{"formula": "AlCo4Fe2Li", "sg": "No. 123", "xc": "r2SCAN meta-GGA", "calculated VBM–CBM gap [eV]": 0.00}
{"formula": "AgAuF4", "sg": "I4/mcm", "xc": "an optimally tuned hybrid with spin-orbit coupling", "calculated VBM–CBM gap [eV]": 4.50}
{"formula": "CuMo2O7", "sg": "P-1", "xc": "r2SCAN meta-GGA", "calculated VBM–CBM gap [eV]": 1.05}
{"formula": "MgSn2B2O6", "sg": "No. 148", "xc": "HSE06 hybrid DFT", "calculated VBM–CBM gap [eV]": 2.95}
{"formula": "LiGeI3", "sg": "Cm", "xc": "HSE06 hybrid DFT", "calculated VBM–CBM gap [eV]": 3.03}
{"formula": "ThNa3Cl7", "sg": "No. 186", "case": "start: r²SCAN", "xc": "GW (G0W0@r2SCAN)", "calculated VBM–CBM gap [eV]": 7.42}
{"formula": "Cs2Cu2SnSe4", "sg": "C222", "xc": "HSE06 hybrid DFT", "calculated VBM–CBM gap [eV]": 1.38}
{"formula": "TlLiCs2Cl6", "sg": "No. 225", "xc": "r2SCAN+rVV10", "calculated VBM–CBM gap [eV]": 2.06}
{"formula": "ordered Cs0.8K0.2F", "sg": "No. 87", "xc": "HSE06 hybrid DFT", "calculated VBM–CBM gap [eV]": 7.32}
{"formula": "BiCl3", "sg": "P21/c", "xc": "HSE06 hybrid DFT", "calculated VBM–CBM gap [eV]": 4.06}
{"formula": "PbTl2O2", "sg": "No. 33", "xc": "HSE06 hybrid DFT", "calculated VBM–CBM gap [eV]": 1.51}
{"formula": "PtPd2Li2O7", "sg": "No. 12", "xc": "r2SCAN meta-GGA", "calculated VBM–CBM gap [eV]": 1.28}
{"formula": "YF3", "sg": "Cmcm", "xc": "DFT (PBE)", "calculated VBM–CBM gap [eV]": 7.47}
{"formula": "ramsdellite manganese(IV) oxide", "lab value": "MnO2 (P42/mnm): band gap = 0.26 eV (powder)", "xc": "r2SCAN+U+rVV10", "calculated VBM–CBM gap [eV]": 1.88}
{"formula": "V3B4", "sg": "No. 71", "xc": "r2SCAN meta-GGA", "calculated VBM–CBM gap [eV]": 0.00}
{"formula": "AlNaGe2O6", "sg": "No. 146", "xc": "r2SCAN meta-GGA", "calculated VBM–CBM gap [eV]": 4.02}
{"formula": "Ba5Bi2O9(O2)", "sg": "Amm2", "xc": "HSE06 hybrid DFT", "calculated VBM–CBM gap [eV]": 2.74}
{"formula": "Y3SbSe6", "sg": "No. 11", "xc": "r2SCAN+rVV10", "calculated VBM–CBM gap [eV]": 1.53}
{"formula": "LiCaLa3Ge3", "sg": "P-31m", "xc": "r2SCAN meta-GGA", "calculated VBM–CBM gap [eV]": 0.00}
{"formula": "WSe2", "sg": "R3m", "lab value": "WSe2 (layer-type, P63/mmc): band gap = 1.2 eV", "xc": "HSE06 hybrid DFT", "calculated VBM–CBM gap [eV]": 1.72}
{"formula": "GaFe6Ge", "sg": "No. 123", "xc": "r2SCAN meta-GGA", "calculated VBM–CBM gap [eV]": 0.00}
{"formula": "BGGS", "sg": "No. 1", "lab value": "BaGa2GeS6 (trigonal, R3): band gap = 3.23 eV", "xc": "an optimally tuned hybrid with spin-orbit coupling", "calculated VBM–CBM gap [eV]": 4.41}
{"formula": "zinc molybdenum oxide", "sg": "No. 152", "lab value": "ZnMoO4 (wolframite, P2/c): band gap = 3.22 eV", "xc": "HSE06 hybrid DFT", "calculated VBM–CBM gap [eV]": 5.56}
{"formula": "GaInSe3", "sg": "No. 9", "xc": "GW (G0W0@r2SCAN)", "calculated VBM–CBM gap [eV]": 2.03}
{"formula": "PdPS", "sg": "C2/c", "lab value": "PdPS (Pbcn): optical gap = 1.38 eV (single crystal, 298 K, optical transmission)", "xc": "r2SCAN meta-GGA", "calculated VBM–CBM gap [eV]": 1.21}
{"formula": "Pt2COCl4", "sg": "No. 2", "xc": "r2SCAN+D4", "calculated VBM–CBM gap [eV]": 1.75}
{"formula": "β-disilver telluride", "lab value": "band gap = 0.06 eV", "xc": "HSE06 hybrid DFT", "calculated VBM–CBM gap [eV]": 0.55}
{"formula": "Ca4Zr3TiO12", "sg": "P-1", "xc": "HSE06 hybrid DFT", "calculated VBM–CBM gap [eV]": 4.63}
{"formula": "SnCaSr", "sg": "No. 216", "xc": "HSE06 hybrid DFT", "calculated VBM–CBM gap [eV]": 1.04}
{"formula": "BiOF", "sg": "P31m", "lab value": "BiOF (P4/nmm): band gap = 3.64 eV", "xc": "r2SCAN+D4", "calculated VBM–CBM gap [eV]": 1.95}
{"formula": "ScZrAl2", "sg": "P4/mmm", "xc": "r2SCAN meta-GGA", "calculated VBM–CBM gap [eV]": 0.00}
{"formula": "Cu2Ba3Rb2Sb2S10", "sg": "No. 12", "xc": "HSE06 hybrid DFT", "calculated VBM–CBM gap [eV]": 2.32}